First-principles data

## demicheleite-(Br) (BiSBr), +2.4% uniaxial deformation along [001], cell otherwise fixed
PBE+D3(BJ) results
calculated band gap: 1.93 eV
experimental value: unstrained BiSBr (Pnma): band gap = 1.95 eV (experimental value quoted from Springer Materials)

## YInN2 [P4/mmm, #123]
MACE-MPA-0 (machine-learned potential) results
lowest optical phonon at the zone centre (negative if imaginary): 105.9 cm⁻¹

## Mg6Zn2BN [P4/mmm]
DFT (PBE) results
volume: 17.4 Å³ per atom

## In3Al4P3As4 [R3m, #160], 4.5 GPa
DFT (PBEsol) results
change in volume: -5.554 %

## ordered Ge0.75Si0.25 [P3m1, #156], -1.2% uniaxial strain parallel to [1-100]
DFT (PBE) results
energy relative to the unstrained cell: 1.258 meV/atom
uniaxial stress, positive in tension: -1.542 GPa

## ordered Sn0.2Si0.8C [P3m1, #156], +4.5% uniaxial strain parallel to [11-20]
GW (G0W0 from PBE) results
calculated band gap: 1.36 eV

## GeBi2Sb2Te7 [P-3m1, #164]
HSE06@PBE results
remark: doubtful: the step to a band edge, which was taken from another method's bands, may not hold here
calculated band gap: 0.48 eV

## PbCdS2 [P3m1, #156]
HSE06@PBE results
calculated smallest direct gap: 2.506 eV